DFT results

Compound  Space group  Case  experiment  Theory  Result
NbTiGe2  No. 38  ε_biax = +1.5% in the (100) plane  -  DFT (PBEsol)  unit-cell parameter a 8.300 Å; lattice parameter b 3.106 Å; unit cell dimension c 5.108 Å; density 7.214 g/cc; ⟨dNN⟩ 2.701 Å; minimum first-shell distance around Ti 2.691 Å
orthorhombic BaI2  No. 62  -  a = 8.922, b = 5.304, c = 10.695 Å (quoted from Brackett et al., on the paper's own axes), density = 5.1 g/cm³ (298 K)  PBE+D3(BJ)  unit-cell parameter a 8.821 Å; lattice parameter b 5.277 Å; unit cell dimension c 10.65 Å; density 5.239 g/cc; ⟨dNN⟩ 3.495 Å; minimum nearest-neighbour distance for Ba 3.434 Å
2H-InAs  -  -  a = 4.274 Å (wurtzite); InAs (cubic, F-43m): density = 5.667 g/cm³ (300 K)  DFT (PBE)  unit-cell parameter a 4.368 Å; unit cell dimension c 7.175 Å; density 5.314 g/cc; ⟨dNN⟩ 2.678 Å; minimum nearest-neighbour distance for In 2.678 Å
1T-SnSe2  P-3m1  -0.75% uniaxial strain along [1-100]  unstrained SnSe2 (P-3m1): a = 3.81, c = 6.14 Å (single crystal); unstrained SnSe2 (trigonal, P-3m1): density = 6.01 g/cm³  PBE+D3(BJ)  unit-cell parameter a 3.821 Å; unit cell dimension c 6.028 Å; density 6.000 g/cc; ⟨dNN⟩ 2.722 Å; minimum first-shell distance around Se 2.722 Å; longest Se bond length in the first coordination shell 2.731 Å
IrTi7Si8  No. 6  ε_biax = +1% in the (001) plane  -  DFT (PBEsol)  unit-cell parameter a 4.990 Å; lattice parameter b 3.726 Å; unit cell dimension c 12.46 Å; density 5.390 g/cc; ⟨dNN⟩ 2.484 Å; minimum first-shell distance around Ti 2.506 Å
NbMoSSe3  P3m1  +0.5% biaxial strain in the (0001) plane  -  rev-vdW-DF2  unit-cell parameter a 3.355 Å; unit cell dimension c 12.71 Å; density 6.138 g/cc; ⟨dNN⟩ 2.536 Å; minimum first-shell distance around Mo 2.444 Å; longest Mo bond length in the first coordination shell 2.560 Å
CoPdO2 delafossite  -  uniaxial [11-20] strain of +2.4%  unstrained CoPdO2 (delafossite, R-3m): a = 2.83, c = 17.743 Å  DFT (PBE)  unit-cell parameter a 2.862 Å; unit cell dimension c 17.77 Å; density 7.678 g/cc; ⟨dNN⟩ 1.932 Å; minimum first-shell distance around Pd 2.009 Å; longest Pd bond length in the first coordination shell 2.009 Å
Ag2KPS4  No. 121  -  a = 6.598, c = 8.155 Å (single crystal, 293 K, single-crystal X-ray diffraction)  DFT (PBEsol)  unit-cell parameter a 6.504 Å; unit cell dimension c 8.278 Å; density 3.927 g/cc; ⟨dNN⟩ 2.313 Å; minimum first-shell distance around Ag 2.544 Å; longest Ag bond length in the first coordination shell 2.544 Å
Ge2N2O  No. 36  ε_biax = -1.6% in the (001) plane  Ge2N2O (Cmc21): a = 9.312, b = 5.755, c = 5.105 Å (diffraction, on the paper's own axes)  DFT (PBEsol)  unit-cell parameter a 9.190 Å; lattice parameter b 5.691 Å; unit cell dimension c 5.141 Å; density 4.676 g/cc; strain perpendicular to the (001) plane 0.273 %
Ge2ZrTiO6  P4/mmm  at 6 GPa  -  DFT (PBE)  unit-cell parameter a 3.980 Å; unit cell dimension c 7.878 Å; density 5.060 g/cc; ⟨dNN⟩ 2.095 Å; minimum first-shell distance around Ge 2.692 Å; longest Ge bond length in the first coordination shell 2.913 Å
PtK2SeS  No. 47  -  -  DFT-LDA  unit-cell parameter a 3.651 Å; lattice parameter b 7.013 Å; unit cell dimension c 9.337 Å; density 5.338 g/cc; ⟨dNN⟩ 2.721 Å; minimum first-shell distance around Pt 2.365 Å
FeTa3B8  No. 191  -  -  DFT (PBE)  unit-cell parameter a 3.099 Å; unit cell dimension c 12.55 Å
Mg2CdZnS4  I-42m  +2.4% biaxial strain in the (001) plane  -  DFT (PBE)  unit-cell parameter a 5.849 Å; unit cell dimension c 10.89 Å; density 3.163 g/cc; ⟨dNN⟩ 2.429 Å; minimum first-shell distance around Cd 2.585 Å; longest Cd bond length in the first coordination shell 2.585 Å
TaYO4  No. 115  P = 4 GPa  TaYO4 (phase not stated) at ambient pressure: density = 7.5 g/cm³ (Nb-activated phosphor)  DFT (PBEsol)  unit-cell parameter a 3.529 Å; unit cell dimension c 5.284 Å; density 8.422 g/cc; ⟨dNN⟩ 2.088 Å; minimum first-shell distance around O 2.014 Å; longest O bond length in the first coordination shell 2.531 Å
NiFeB2  No. 38  -  -  DFT (PBEsol)  unit-cell parameter a 2.990 Å; lattice parameter b 2.855 Å; unit cell dimension c 7.272 Å; density 7.283 g/cc; ⟨dNN⟩ 1.951 Å; minimum first-shell distance around Ni 2.069 Å
TaYSe4  No. 36  P = 1.5 GPa  -  DFT (PBE)  unit-cell parameter a 5.030 Å; lattice parameter b 17.37 Å; unit cell dimension c 6.807 Å; density 6.541 g/cc; ⟨dNN⟩ 2.599 Å